Computed values

When pyrophanite (manganese titanate) in R-3, rhombohedral ((0001) plane strained biaxially by -1.5%) is calculated with rigid-ion Morse (force field), the volume is 11.0 A^3/atom. In the lab, unstrained MnTiO3 (R-3) shows a volume of 10.89 Å³/atom (diffraction).
When Sc2AsN in Cm is calculated with PET-OMAD-S (machine-learned potential), the volume is 18.9 A^3/atom.
When ScGaZnO4 in R3m, rhombohedral (-3% axial strain in the [11-20] direction) is calculated with DFT-PBE, the volume is 11.6 A^3/atom.
We ran DFT-PBE on CoB2Si12 in Imma, orthorhombic and found that its volume is 15.1 A^3/atom.
We ran DFT-PBEsol on Li2CoMn3O8 in R3m, rhombohedral and found that its volume is 9.4 A^3/atom.
We ran revPBE on ordered TiSi0.75Ge0.25 in P2/m, monoclinic ((001) plane strained biaxially by +1.2%) and found that its volume is 15.6 A^3/atom.
When CrPt2CoO4 in C2/m, monoclinic ((001) plane strained biaxially by -1.5%) is calculated with SevenNet-0 (machine-learned potential) (remark: doubtful: it relaxed to a cell whose proportions differ from the given one's by over 8%), the volume is 11.8 A^3/atom.
When AgCo2AsO4 in Pmn21 is calculated with PBE+U, the volume is 14.4 A^3/atom.
When LuO2 in P4/nmm, tetragonal is calculated with DFT-PBEsol, the volume is 10.6 A^3/atom.
We ran SevenNet-0 (machine-learned potential) on BaSrHfZrO6 in Pmmm, orthorhombic and found that its volume is 14.8 A^3/atom.
When AlB3N3P in Pmm2 (at 1.5 GPa) is calculated with PBE+D3(BJ), the volume is 11.0 A^3/atom.
When PtCuAl4 in P4/mmm is calculated with MACE-MPA-0 (machine-learned potential), the volume is 17.1 A^3/atom.